DFT results

compound & space group & case & method & result & measured \\
\hline
SrBi3Fe3TiO12 & R3 & - & r²SCAN+U & magnetic moment 0.0 μB per atom & - \\
monoclinic ordered ZnTe$_{0.5}$S$_{0.5}$ & Cm, #8 & - & Boltzmann equation in r²SCAN & share of the lattice thermal conductivity that is tunnelling between modes at 300 K by the Boltzmann equation in r2SCAN 0.82 %; ratio of the best direction's lattice thermal conductivity to the worst's at 300 K by the Boltzmann equation in r2SCAN 1.27; lattice thermal conductivity in its worst direction at 300 K by the Boltzmann equation in r2SCAN 9.62 W/(m K); mean width of the phonons, as a share of their frequency, at 300 K by the Boltzmann equation in r2SCAN 1.69 %; mean lattice thermal conductivity in r2SCAN at 300 K 10.9 W/(m K) & - \\
monoclinic Cu$_{2}$GaTe$_{3}$ & Cc, #9 & - & HSE06 hybrid DFT & free path beyond which half of the heat is carried at 300 K by the Boltzmann equation in HSE06 135.0 nm; share of the heat-carrying phonons' scattering that is by four-phonon collisions at 300 K by the Boltzmann equation in HSE06 18.5 % & - \\
orthorhombic LiRhSnO$_{4}$ & Imma, #74 & - & Boltzmann equation in r²SCAN & share of the lattice thermal conductivity that is tunnelling between modes at 300 K by the Boltzmann equation in r2SCAN 1.54 %; ratio of the best direction's lattice thermal conductivity to the worst's at 300 K by the Boltzmann equation in r2SCAN 1.34; lattice thermal conductivity in its worst direction at 300 K by the Boltzmann equation in r2SCAN 16.80 W/(m K); mean width of the phonons, as a share of their frequency, at 300 K by the Boltzmann equation in r2SCAN 1.21 %; mean lattice thermal conductivity in r2SCAN at 300 K 19.65 W/(m K) & - \\
Pt2AgGa & P4/mmm & wavelength: 633, thickness: 10 & r2SCAN meta-GGA & least plasma energy over polarisations 6.54 eV; ratio of the second-greatest to the greatest of the three principal plasma energies 0.86; reflectance at 633 nm 63 %; plasmonic quality −ε1/ε2 at 633 nm 0.41; lightness L* 82; redness a* 0.00 & - \\
Ga2TiO5 & Cmcm & - & HSE06 hybrid DFT & magnetic moment 0.0 μB per atom & - \\
rhombohedral Bi$_{2}$MgTe$_{4}$ & R$\bar{3}$m, #166 & - & rev-vdW-DF2 & formation energy -0.4 eV per atom & - \\
rhombohedral LaReN$_{3}$ & R$\bar{3}$c, #167 & - & r2SCAN meta-GGA & width of the clear window above the lowest plasmon 0.00 eV; width of the hyperbolic range of photon energy 0.00 eV; chroma C* 9; lightness L* 70; redness a* -5; yellowness b* -7 & - \\
CaMgPd & Pnma & - & r²SCAN, from the optical spectrum & plasma energy of the free electrons 4.57 eV & - \\
wurtzite-stannite Cu$_{2}$CdGeS$_{4}$ & Pmn2$_{1}$, #31 & - & HSEsol & computed least direct gap 1.74 eV; density 4.71 g/cm³; energy above competing phases -19 meV/atom & band gap = 2.05 eV (orthorhombic wurtzite-like, quoted from earlier experiment), density = 4.595 g/cm³ (wurtz-stannite, 300 K, X-ray) \\
FeAl2O4 & Fd-3m & - & r2SCAN meta-GGA & density 4.29 g/cm³; energy above competing phases 47 meV/atom; cohesive energy 6.04 eV/atom & density = 4.32 g/cm³ (hercynite) \\
orthorhombic BaPdCd$_{2}$(0 1 0) & Cmcm, #63 & - & r2SCAN meta-GGA & work function 2.2 eV & - \\